According to r2SCAN meta-GGA, cubic K2SnCl6 (space group Fm-3m) (-1% uniaxial strain along [111]) has a computed smallest direct gap of 2.969 eV. At the HSEsol level, RuNbO4 (space group Cmmm) (-0.8% uniaxial strain along [100]) shows a computed band gap of 0.00 eV. At the DFT (PBE) level, tetragonal diplatinum silicide ((110) biaxial strain, ε = +2.4%) (remark: without LO-TO splitting) shows a highest zone-center phonon frequency of 291 cm⁻¹. According to DFT (PBEsol), indium(II) telluride (InTe) (space group Fm-3m) (at 0.5 GPa) has a density of states within about 0.2 eV of the Fermi level of 0.444 states/eV per atom and a mean Fermi velocity of 10.45 10⁵ m/s. At the DFT-LDA level, hexagonal rhenium diboride (under uniaxial strain of +2% in the [1-100] direction) shows a density of states within about 0.2 eV of the Fermi level of 0.213 states/eV per atom. At the DFT-LDA level, ordered FeS0.5Se0.5 (space group P4mm) (remark: doubtful) shows a lowest optical phonon at the zone centre (negative if imaginary) of 191.7 cm⁻¹. At the DFT (PBEsol) level, NbO5Ta (space group P2/m) (remark: doubtful) shows a mean electron effective mass of 0.41 electron masses. At the DFT (PBE) level, gamma-tungstia (-2.4% [100] uniaxial strain, lateral dimensions fixed) shows an energy relative to the unstrained cell of 2.112 meV/atom and a uniaxial stress, positive in tension of -1.727 GPa. At the PET-MAD-S 1.6 (machine-learned potential) level, Br8CdLi3Na3 (space group C2/m) ((100) biaxial strain, ε = -1.5%) shows a volume of 24.7 Å³ per atom. At the r2SCAN meta-GGA level, polar orthorhombic hafnium(IV) oxide (space group Pca21) shows a formation energy of -3.78 eV per atom. Measurements on HfO2 (P21/c) find a formation enthalpy of -1145 kJ/mol (298 K, Barin thermochemical tables). At the DFT-LDA level, niobium diarsenide (NbAs2) (space group I4/mmm) shows a formation energy of -0.46 eV per atom. According to PW91, AgGaY2 (space group P4/mmm) (at 6 GPa) has a density of states within about 0.2 eV of the Fermi level of 0.636 states/eV per atom.